1. AgPdO(PO4) in #2: r2SCAN C44 39.5 GPa, C55 41.8 GPa, C66 52.2 GPa, C14 7.1 GPa, C15 2.5 GPa, C16 -37.8 GPa
2. Fe5O4F8 in Cmmm: r²SCAN+U shifted to the HSE06 gap computed onset–gap separation (E_onset − E_gap) 0.42 eV, direct absorption onset at α = 10 μm⁻¹ 2.57 eV, direct optical absorption coefficient α at λ = 589 nm 0.00 per μm, ideal solar cell efficiency for a 0.5 μm thick absorber with direct absorption only 9.1 %
3. Ca3Ni2Si4 in #12: r2SCAN Re ε_r at 633 nm wavelength 0.50, absorptive part ε_2 of the complex permittivity for 633 nm light 11
4. TaNb5Sn2 in #115: r2SCAN occupation n_5p per Sn atom 2.9, centre of gravity of the occupied Sn 5p states with respect to the Fermi energy -3.22 eV
5. Ti3TaRh2 in #123: r2SCAN wavelength of the dip in reflectivity 500 nm, reflectance at the dip minimum 47 %
6. Co3Rh in #221: r2SCAN μ_0M 1.69 T, spin polarization at the Fermi level -61 %
7. NaCuPO4 in #14: r²SCAN+U V/N 11 Å^3/atom; vs measured: volume = 10.92 Å³/atom (297 K, diffraction)
8. KSn2(PO4)3 in #167: r2SCAN EFG tensor eigenvalue V_zz for K -3.35 ×10²¹ V/m², quadrupole asymmetry parameter for potassium 0.00, magnitude of C_Q(K) 4.88 MHz, highest K NQR frequency 2.44 MHz, EFG tensor eigenvalue V_zz for Sn -1.05 ×10²¹ V/m², quadrupole asymmetry parameter for tin 0.00
9. Ba2RhCuN in #123: r²SCAN+rVV10 V/N 24 Å^3/atom
10. Ba4PI2Br in #10: r²SCAN+rVV10 reflectivity (450 nm) 13 %, reflectivity (550 nm) 10 %, reflectivity (633 nm) 3 %, reflectivity (650 nm) 3 %
11. monazite-type plutonium(III) phosphate: r2SCAN distance to the convex hull 0.0 meV atom⁻¹, energy of cohesion 6.10 eV/atom, density 7.62 g/cm^3, SOC-corrected formation energy -3.075 eV/atom; vs measured: density = 7.55 g/cm³ (monoclinic)
12. Rb2Sc2PaS6 in #12: r²SCAN+rVV10 DOS effective mass m_d* of the conduction band 1.8 mₑ, effective DOS N_c (T = 300 K) 5.8e+19 cm⁻³, energy distance to the next-lowest conduction band with the same spin orientation 0.12 eV, E_CBM(opposite spin) − E_CBM 0.09 eV, valence-band hole effective mass 30 mₑ, density of states effective mass of holes 9.0 mₑ
13. Ti2Nb2VB6 in Cmmm: r2SCAN EFG tensor eigenvalue V_zz for Ti -1.26 ×10²¹ V/m², quadrupole asymmetry parameter for titanium 0.43, magnitude of C_Q(Ti) 7.54 MHz, highest Ti NQR frequency 1.58 MHz, EFG tensor eigenvalue V_zz for Nb -3.58 ×10²¹ V/m², quadrupole asymmetry parameter for niobium 0.22
14. Cs5PS4Cl2 in #38: r²SCAN+rVV10 hole eff. mass (a direction) 1.3 mₑ
15. Li3Tl3HgBr8 in #166: r²SCAN+rVV10 E_form -1.1 eV/atom
16. C12H8CuN10 in #14: r²SCAN+rVV10 on-site magnetic moment m_Cu 0.69 Bohr magnetons